Computed values

B3LYP predicts that Ruddlesden–Popper Sr₃Ti₂O₇ has a formation energy per atom of -3.38 eV/atom.
optB86b-vdW gives rock salt silver chloride [Fm-3m] an a of 5.520 Å. When it is measured, a = 5.55 Å (cubic).
BLYP gives CsCl-type cesium bromide a top Γ-point phonon frequency ν_max with the long-range dipole-dipole (LO-TO) correction of 92.3 1/cm and a longitudinal-optical (LO) phonon frequency at the Brillouin zone center of 92.3 1/cm. When it is measured, the zone-centre LO phonon is 112 cm⁻¹ (infrared reflectivity oscillator fit).
HSEsol predicts that α-strontium aluminate has a formation energy per atom of -3.23 eV/atom. As measured, it has a formation enthalpy of -554.98 kcal/mol (298 K).
RPBE predicts that Li3NiCoMnO6 [C2] has an a of 5.059 Å, a b-axis lattice constant of 8.718 Å, a unit-cell parameter c of 5.123 Å and a β angle of 109.36 deg.
HSE06 hybrid DFT predicts that monoclinic chromium(II) fluoride [P2₁/c] has a cell volume per atom of 13.4 Å3/atom. As measured, it has a volume of 12.96 Å³/atom (diffraction).
RPBE predicts that tetragonal uranium disilicide [I4₁/amd] (remark: in its own antiferromagnetic order) has a magnetic moment per atom of 0.00 Bohr magnetons per atom.
HSEsol gives BaLa2In2S7 [Pbam] a calculated band gap of 2.08 eV.
G0W0 from r2SCAN, plus r2SCAN's shift by spin-orbit coupling predicts that cubic cesium tin(IV) iodide [Fm-3m] (geometry optimized at the r²SCAN+rVV10 level) has a calculated smallest valence-to-conduction band separation at the same k-point of 1.46 eV.
BLYP predicts that pyrite-type silicon diarsenide has a cell volume per atom of 20.6 Å3/atom. As measured, SiAs2 (Pa-3) has a volume of 18.21 Å³/atom (diffraction).
PET-OMat, Reuss's bound at 300 K, on a structure that the potential relaxed and DFT didn't gives B2 TiCo [Pm-3m] an incompressibility of 147 GPa. As measured, it has a bulk modulus of 154 GPa.
GGA-PBEsol predicts that hexagonal EuIn₂As₂ [P6₃/mmc] has a longitudinal sound speed of 3.66 km/s, a transverse sound speed cT of 2.05 km/s and a Debye temperature of 227 K.